DFT results

At the r²SCAN level, SrZrTeO6 (No. 149) shows a mean atomic volume of 14.9 Å³ per atom.
According to BEEF-vdW, TiMo3 (No. 225) (+1% biaxial strain parallel to (111)) has a mean atomic volume of 15.9 Å³ per atom.
At the r2SCAN+D3(BJ) level, C14H4S12 (P-1) (at 4 GPa) (remark: doubtful: the cell isn't fully relaxed) shows a mean atomic volume of 12.8 Å³ per atom. When C14H4S12 (P-1) at ambient pressure is measured, the volume is 15.67 Å³/atom (292 K, diffraction).
According to r²SCAN, CdHg4SeTe4 (No. 44) has a mean atomic volume of 34.1 Å³ per atom.
According to r²SCAN, MoPt (No. 51) (+1.5% biaxial strain parallel to (001)) has a mean atomic volume of 15.4 Å³ per atom.
At the GGA-PBEsol level, HfTaV2O6 (No. 146) (at 5 GPa) shows a mean atomic volume of 10.6 Å³ per atom.
According to SevenNet-0 (machine-learned potential), RuIrNi4Al2C (No. 123) (uniaxial [110] strain of +2.4%) has a mean atomic volume of 11.9 Å³ per atom.
At the HSE06 level, Sn3ZnSe4 (R-3m) shows a mean atomic volume of 25.1 Å³ per atom.